DFT results

HSE06@PBE gives the (010) surface plane of hafnium oxide (Pca2$_{1}$, #29) (10.0 Å thick film) a calculated band gap of 5.4 eV. When bulk HfO2 (amorphous) is measured, the band gap is 5.7 eV (electron energy loss spectroscopy).
MACE-MPA-0 (machine-learned potential) predicts that the (010) surface plane of ordered Ga$_{0.5}$Al$_{0.5}$ (Cm, #8) (8.9 Å thick film) has a surface energy of 0.7 J/m².
DFT (LDA) predicts that a neutral Si-on-Nb antisite in NbTi3Si4 (Pmmm) (32-atom cell) has a density of states within about 0.4 eV of the Fermi level of 0.576 states/eV per atom.
DFT-PBEsol predicts that GeHfO$_{6}$Si (P2, #3) (remark: doubtful) has a hole mass (harmonic mean over directions) of 2.598 m_e.
DFT-PBEsol predicts that B4C (Cm) has a lattice constant a of 8.747 Å, a lattice constant b of 5.583 Å, a lattice constant c of 5.030 Å, a density of 2.556 g/cm³, a mean distance to the nearest neighbour of 1.609 Å and a β of the conventional cell of 118.7 °. As measured, B4C (R-3m) has a density of 2.52 g/cm³ (rhombohedral).
GLLB-SC gives ZnCd$_{2}$WN$_{4}$ (zinc cadmium tungsten nitride) (Pc, #7) a mean electron mass of 0.69 electron masses.
SCAN predicts that Cl$_{4}$I$_{4}$NbSb (Imm2, #44) has a calculated gap between filled and empty levels of 0.181 eV.
RPBE+D3 gives the (11$\bar{2}$0) surface plane of ordered Cd$_{0.25}$Zn$_{0.75}$O (P3m1, #156) (8.4 Å thick film) (remark: doubtful: it includes the strain energy of another functional's geometry) a surface energy of 1.2 J/m².
DFT-PBE gives Mg$_{5}$ZnO$_{6}$ (magnesium zinc oxide) (C2/m, #12) a volume of 10 Å³ per atom.
DFT-r2SCAN predicts that a neutral Mg vacancy (site 4 of 7) in Mg14MoGa (Amm2) (32-atom cell) has a density of states within about 0.4 eV of the Fermi level of 0.515 states/eV per atom.
DFT-PBE gives the (11$\bar{2}$0) surface plane of lithium arsenide (P6/mmm, #191) (4.5 Å thick film) a surface energy of 0.4 J/m².
rSCAN gives the (010) surface of Cd3ZnSe4 (Cm) (6.3 Å film) a calculated smallest direct gap of 2.251 eV.
SCAN predicts that Al$_{8}$CoCuPtRh (Cmmm, #65) (remark: doubtful: it includes the strain energy of another functional's geometry) has an energy of mixing from CoRh2CuAl8 and CoPt2CuAl8 in the Cmmm structure of 3.983 meV/atom.
DFT-r2SCAN gives the (001) surface of CsI (Fm-3m) (7.6 Å film) an electron affinity of 1.0 eV. Experimentally, CsI (Pm-3m) has an electron affinity of 0.1 eV.
PBE+D3(BJ) predicts that SSeTi (P6$_{3}$mc, #186) has a lattice constant a of 3.418 Å, a lattice constant c of 11.79 Å, a density of 4.425 g/cm³, a mean distance to the nearest neighbour of 2.452 Å and a mean spacing of the layers of 5.895 Å.
DFT (LDA) gives boron nitride (P$\bar{6}$m2, #187) a volume of 9 Å³ per atom. In experiments on BN (F-43m), the volume is 5.91 Å³/atom (diffraction).
DFT-PBE predicts that LaRu$_{2}$P$_{2}$ (lanthanum ruthenium phosphide) (I4/mmm, #139) has a lattice constant a of 4.045 Å, a lattice constant c of 10.87 Å, a density of 7.524 g/cm³, a mean distance to the nearest neighbour of 2.518 Å and a shortest distance between two atoms of 2.334 Å. Experiment gives LaRu2P2 (I4/mmm) a = 4.025, c = 10.662 Å (ThCr2Si2-type tetragonal, powder X-ray diffraction).
r2SCAN+D3(BJ) gives a 2D sheet of S$_{5}$SeW$_{3}$ (Cm, #8) (number of layers: 1) a cleavage energy of 0.5 J/m².
HSE06@PBE predicts that a 2D sheet of Bi$_{3}$SbTe$_{6}$ (Cm, #8) (number of layers: 1) has an electron affinity of 4.1 eV.
PBE+D3(BJ) predicts that a 2D sheet of ClCuPSb (P3m1, #156) (number of layers: 1) has a mean distance to the nearest neighbour of 2.502 Å, a height between the outermost atoms of 4.064 Å and a lattice constant a of 3.703 Å.
DFT (LDA) predicts that a tantalum-on-hafnium substitution (next to 6 Se) in HfSeTe (P$\bar{6}$m2, #187) (1 out of 8) has a density of states within about 0.4 eV of the Fermi level of 0.568 states/eV per atom.
PBE+D3(BJ) predicts that a 2D sheet of 2H-tin disulfide (3-layer) has an ionization potential of 6.7 eV. Experimentally, SnS2 (P-3m1) has an ionisation energy of 6.54 eV.
DFT (LDA) gives the (111) surface of Mo (Im-3m) (6.3 Å film) (remark: doubtful: it includes the strain energy of another functional's geometry) a surface energy of 3.6 J/m². Experimentally, Mo (Im-3m) has a mean surface energy of 1.96 J/m² (solid at melting point).
DFT-PBE predicts that Fe2GaN (P21) has a density of states within about 0.2 eV of the Fermi level of 0.571 states/eV per atom, a spin polarisation near the Fermi level of -58.26 % and a largest spin moment on one atom of 1.741 μB.
DFT-r2SCAN gives the (001) surface plane of lead fluoride (P4$_{1}$2$_{1}$2, #92) (10.0 Å thick film) an electron affinity of 2.2 eV.
DFT-r2SCAN gives the (11-20) surface of MgSiO3 (R3c) (4.8 Å film) a calculated smallest direct gap of 4.051 eV. As measured, bulk MgSiO3 (enstatite, Pbca) has a band gap of 8.8 eV (300 K, normal-incidence specular reflectance).
DFT-PBE predicts that the (111) surface plane of intermetallic Ag$_{3}$Pd (Pm$\bar{3}$m, #221) (11.8 Å thick film) (remark: doubtful) has a density of states within about 0.2 eV of the Fermi level of 0.223 states/eV per atom.
PET-OMat-S (machine-learned potential) predicts that a chlorine-on-sulfur substitution (site 1 of 2) in Cd$_{3}$SSe$_{2}$ (Cm, #8) (1 out of 6) has a substitution energy of -0.3 eV.
DFT-r2SCAN gives PtPdSi2 (Pmn21) a density of states within about 0.2 eV of the Fermi level of 0.215 states/eV per atom.
DFT-PBEsol gives the (11$\bar{2}$0) surface plane of ordered In$_{0.5}$Al$_{0.5}$Sb (R3m, #160) (6.7 Å thick film) an ionization potential of 4.8 eV.
optB88-vdW predicts that ordered Ta$_{0.5}$Nb$_{0.5}$P (Cm, #8) has a density of states within about 0.4 eV of the Fermi level of 0.235 states/eV per atom.
PBEsol+D3(BJ) predicts that a neutral zinc vacancy in Na$_{2}$Zn$_{2}$O$_{3}$ (sodium zinc oxide) (P2$_{1}$/c, #14) (supercell size: 28 atoms, reference: pure elements) (remark: doubtful: it includes the strain energy of another functional's geometry) has a defect formation energy of 5.3 eV.